Experiment gives PuS (Fm-3m) a volume of 21.21 Å³/atom (diffraction).
Q: What does SevenNet-0 (machine-learned potential) give for PuS in Pm-3m?
A: The volume is 21 Å³ per atom.

Q: What does r²SCAN+D3(BJ) give for TaWV2C4 in C2/m (in the ZrWV2C4 lattice) (remark: doubtful: the average over energy may be far from the value at the Fermi level itself, and can even change the other way)?
A: The density of states within about 0.2 eV of the Fermi level is 0.438 states/eV per atom.

Task: estimate the LAK result for Ag2HfSO6 in Fm-3m (at 10 GPa).
Answer: mean electron mass 0.34 electron masses

Q: What does revM11 give for MgZn3Hg2Te6 in C2 (+1.6% biaxial strain in the (001) plane)?
A: The computed band gap is 5.5 eV.